First-principles data

Task: estimate the SevenNet-0 (machine-learned potential) result for trigonal Al₅InN₆ [P3̄m1] (+5.4% shear strain between [1-100] and [0001]).
Answer: energy relative to the unstrained cell 11.39 meV/atom and shear stress 7.441 GPa

In the lab, MoTe2 (P21/m) shows a formation enthalpy of -84 kJ/mol (powder, 298.15 K, quoted from O'Hare and Hope).
Task: estimate the RPBE result for 3R-MoTe₂ [R3m] (remark: doubtful: it includes the strain energy of another functional's geometry).
Answer: formation energy -0.25 eV/atom